According to PW91, WO2 (P42/mnm) (on the lattice of CrO2) has a calculated bandgap of 0.00 eV.

According to HSE06@PBE, HfSnC2 (Cm, monoclinic) has a calculated minimum direct band gap of 2.806 eV.

At the PET-MAD-S 1.6 (machine-learned potential) level, ordered ZnS0.75Te0.25 (Cm, monoclinic) shows an E_f of -0.85 eV atom⁻¹.

According to DFT-PBEsol, Ta2N (ditantalum nitride) (P-3m1, trigonal) (uniaxially strained by -3.6% along [0001]) has an average lateral strain of 1.373 %.

At the PBEsol+U level, KLaTi2O6 (Amm2, orthorhombic) (+2% strain along [001], no Poisson relaxation) shows a calculated bandgap of 2.48 eV.

At the DFT-PBEsol level, Be3ZnO4 (Amm2) (+3.6% shear strain between [001] and [010]) shows a hole conductivity effective mass (directional harmonic mean) of 1.325 mₑ, an energy relative to the unstrained structure of 1.731 meV atom⁻¹ and a shear stress τ of 1.831 GPa.

At the bond-order (force field) level, ZB gallium arsenide (uniaxially strained by +1.6% along [110]) shows an energy relative to the unstrained structure of 1.926 meV atom⁻¹ and a uniaxial tensile stress (negative in compression) of 1.701 GPa.

According to DFT-PBEsol, ScTaP2 (P-3m1) (+1% biaxial strain in the (0001) plane) has a volume per atom of 17.2 Å^3/atom.

At the DFT-PBE level, ZrSi3 (I4/mmm, tetragonal) (remark: doubtful) shows a ⟨v_F⟩ of 5.483 10⁵ m/s.

According to rigid-ion Morse (force field), MgZnO2 (Pmmn) (-1% biaxial strain in the (010) plane) has a volume per atom of 9.2 Å^3/atom.

At the DFT-r2SCAN level, GeSi3O8 (P3m1) shows an E_f of -2.68 eV atom⁻¹.

According to SevenNet-0+D3(BJ) (machine-learned potential), Pt3Ta2Se8 (Pbam, orthorhombic) ((001) in-plane biaxial strain of -3%) has a volume per atom of 20.3 Å^3/atom.

According to DFT-r2SCAN, YSc4InN6 (Cm, monoclinic) has a min. N–1NN distance of 2.211 Å and a first-shell N bond distance (max.) of 2.402 Å.

According to DFT-r2SCAN, Ru4CSi3 (R3, rhombohedral) has a volume per atom of 12.6 Å^3/atom.

When MoS1.5Se0.5 (alloy, P63/mmc) is measured, the optical gap is 1.79 eV (1 layer, photoluminescence). At the HSE06@PBE level, ordered MoS1.5Se0.5 (P3m1, trigonal) shows a calculated bandgap of 1.23 eV.

According to DFT-PBE, TiTaW2Co12 (Amm2) (-1.5% biaxial strain in the (001) plane) has an electronic DOS in a window of about ±0.4 eV centered on the Fermi energy of 0.911 states/eV per atom.

At the DFT-PBEsol level, GeSc2Se2Te2 (C2, monoclinic) (chemically ordered, C2) (remark: doubtful: the gap is so narrow that the bands may be inverted) shows a hole conductivity effective mass (directional harmonic mean) of 0.271 mₑ.

At the WC level, LuAl3O6 (R3, rhombohedral) shows a hole conductivity effective mass (directional harmonic mean) of 2.363 mₑ.

According to WC, AlFe2Si (Fm-3m) has a volume per atom of 10.8 Å^3/atom.

At the PBE0 level, GeSn3O4 (P4mm) shows a calculated minimum direct band gap of 2.835 eV.

According to DFT-PBE, Dy3Co2Si2 (Pbcm) has a unit-cell parameter a of 5.523 Å, a lattice constant b of 7.604 Å and a c lattice constant of 12.54 Å.

As measured, unstrained LaAs (Fm-3m) has a volume of 29.09 Å³/atom (diffraction). According to revPBE+D3(BJ), rock-salt lanthanum arsenide (uniaxially strained by -0.5% along [111]) has a volume per atom of 28.3 Å^3/atom.

According to DFT-PBE, V4InC3 (P6_3/mmc, hexagonal) ((0001) in-plane biaxial strain of +4.5%) has a calculated bandgap of 0.00 eV.

According to SevenNet-l3i5 (machine-learned potential), MgPt (P213) has a volume per atom of 16.5 Å^3/atom.

According to DFT-PBE, NbMo (Cmmm, orthorhombic) has a volume per atom of 16.8 Å^3/atom.

According to PET-OMat-S (machine-learned potential), clausthalite (lead selenide) ((110) in-plane biaxial strain of -0.8%) has an energy relative to the unstrained structure of 0.902 meV atom⁻¹ and an average in-plane stress (tensile positive) of -0.621 GPa.

According to DFT (LDA), PtAs2 (C2/c) (remark: without LO-TO splitting) has a top zone-centre optical mode of 295 cm^-1.

According to r2SCAN+rVV10, TaWMo2P4 (P3m1) has a calculated bandgap of 0.00 eV.

According to GW (G₀W₀@PBE), ordered Li3SeCl0.5I0.5 (P4/mmm, tetragonal) has a calculated minimum direct band gap of 5.308 eV.

Experimentally, unstrained BaSnO3 (cubic perovskite, Pm-3m) has a smallest direct gap of 3.1 eV (single crystal, optical transmission). According to DFT-PBE, BaSnO3 (barium stannate) (Pm-3m, cubic) (keeping the SrSnO3 lattice) has a calculated minimum direct band gap of 1.191 eV.

Measurements on Na3SbS4 (P-421c) find a volume of 23.39 Å³/atom (diffraction). According to rev-vdW-DF2, β-sodium thioantimonate has a volume per atom of 23.0 Å^3/atom.

At the DFT-PBEsol level, Cs2SnBrI5 (I4mm) shows an E_f of -1.19 eV atom⁻¹.